r2SCAN run on orthorhombic yttrium indium oxide finished: V/N = 12.9 Å³/atom; vs observed: YInO3 (P63cm): volume 13.86 Å³/atom (diffraction)